With PET-OMat-S (machine-learned potential), we obtain for GaAlO<sub>3</sub> (R3c) (+2.4% biaxial strain in the (0001) plane, other dimensions held) an energy relative to the unstrained cell of 17.59 meV/atom and a mean in-plane stress, positive in tension of 11.89 GPa.
Calculations on HgSWO6 (P-421m) with r2SCAN+rVV10 (remark: doubtful: it includes the strain energy of another functional's geometry) yield a formation energy of -1.3 eV/atom.
With r2SCAN+rVV10, we obtain for gray selenium (Se) (+2% uniaxial strain along [0001]) (remark: doubtful: it relaxed to a cell whose proportions differ from the given one's by over 8%) an energy relative to the unstrained cell of 2.119 meV/atom and a uniaxial stress, positive in tension of 1.240 GPa.
With DFT (PBEsol), we obtain for HfZrVSe<sub>6</sub> (P3m1) a density of states within about 0.2 eV of the Fermi level of 0.332 states/eV per atom, a spin polarisation near the Fermi level of 60.33 % and a largest spin moment on one atom of 1.435 μB.
Calculations on Ca3HfZr2O9 (Cmmm) with DFT (PBEsol) yield an electron effective mass of 0.53 m_e.
Calculations on ordered GeS<sub>0.2</sub>Se<sub>0.8</sub> (Immm) with PET-MAD-S 1.6 (machine-learned potential) yield a lowest optical phonon at the zone centre (negative if imaginary) of -143.1 cm⁻¹.
Calculations on Ag<sub>5</sub>PS<sub>4</sub>Cl<sub>2</sub> (Amm2) with PBE+D3(BJ) yield a calculated smallest direct gap of 1.641 eV.
Calculations on SrAl<sub>2</sub>SnO<sub>6</sub> (R32) with DFT (PBEsol) yield a density of 5.717 g/cm³, a mean distance to the nearest neighbour of 1.959 Å, a lattice constant a of 5.256 Å, a lattice constant c of 12.98 Å and a mean distance from the Sn site to its 3 nearest neighbours of 2.050 Å.
Calculations on Zr<sub>2</sub>NS (R-3m) with SevenNet-0 (machine-learned potential) (remark: without LO-TO splitting) yield a highest zone-center phonon of 371 cm-1.
With DFT-LDA, we obtain for Hf<sub>3</sub>CN<sub>2</sub> (P-3m1) (+1% uniaxial strain along [0001]) a density of states within about 0.2 eV of the Fermi level of 0.265 states/eV per atom, an energy relative to the unstrained cell of 1.291 meV/atom and a uniaxial stress, positive in tension of 3.843 GPa.
As measured, unstrained GaN (P63mc) has a highest zone-centre phonon of 692 cm⁻¹ (300 K, inelastic x-ray scattering). With GFN1-xTB (tight binding), we obtain for wurtzite GaN (P6<sub>3</sub>mc) (+1.2% biaxial strain in the (0001) plane) (remark: without LO-TO splitting) a highest zone-center phonon of 457 cm-1.
Calculations on VSeTe (P-6m2) (-3.6% biaxial strain in the (0001) plane) with DFT-LDA yield a density of states within about 0.2 eV of the Fermi level of 0.939 states/eV per atom, a spin polarisation near the Fermi level of -10.92 % and a largest spin moment on one atom of 0.593 μB.
Calculations on LiAgF<sub>2</sub> (R-3m) (-1% uniaxial strain along [1-100]) with DFT (PBEsol) yield a calculated band gap of 1.8 eV.
With SCAN, we obtain for PbCdS<sub>2</sub> (R3m) a hole mass (harmonic mean over directions) of 0.908 m_e.
Calculations on VSnS<sub>4</sub> (P3m1) (-0.75% biaxial strain in the (0001) plane) with PBE+D3(BJ) yield a lattice constant a of 3.447 Å, a lattice constant c of 11.46 Å, a density of 4.196 g/cm³, a mean distance to the nearest neighbour of 2.464 Å, a shortest distance from Sn to its first shell of neighbours of 2.523 Å and a longest distance from Sn to its first shell of neighbours of 2.525 Å.
As measured, CrSb (P63/mmc) has an ordered moment of 2.84 μB (for Cr, 290 K). Calculations on NiAs-type CrSb (started as P63/mmc) with revPBE yield a density of states within about 0.4 eV of the Fermi level of 0.557 states/eV per atom, a spin polarisation near the Fermi level of 35.83 % and a largest spin moment on one atom of 2.858 μB.
Calculations on GaIn4As5 (Cm) with PET-OMAD-S (machine-learned potential) yield a bulk modulus of 54 GPa.
Calculations on PbLaAl<sub>2</sub>O<sub>6</sub> (R32) with DFT (PBEsol) yield a formation energy of -2.7 eV/atom.
With PET-OMat-S (machine-learned potential), we obtain for ordered Hf<sub>0.4</sub>Zr<sub>0.6</sub>N (C2/m) (+2.4% biaxial strain in the (010) plane, other dimensions held) an energy relative to the unstrained cell of 22.57 meV/atom and a mean in-plane stress, positive in tension of 12.04 GPa.
Calculations on Ga4B3P7 (Cm) (+3% uniaxial strain along [001], other dimensions held) with DFT-LDA yield a hole mass (harmonic mean over directions) of 0.264 m_e.
Calculations on NbW2CN2 (P3m1) with DFT (PBEsol) yield a volume of 10 Å³/atom.
Calculations on Au<sub>2</sub>AgCu (Fm-3m) with EAM (force field) yield a lowest optical phonon at the zone centre (negative if imaginary) of 91.59 cm⁻¹.
Calculations on Sr<sub>2</sub>RuNbO<sub>6</sub> (I4/m) (-0.5% biaxial strain in the (001) plane) with MACE-MPA-0 (machine-learned potential) yield an energy relative to the unstrained cell of 0.427 meV/atom and a mean in-plane stress, positive in tension of -1.071 GPa.
With DFT (PBE), we obtain for chalcopyrite CuInSe2 (I-42d) (+0.75% uniaxial strain along [110]) a mean transverse strain of -0.236 %.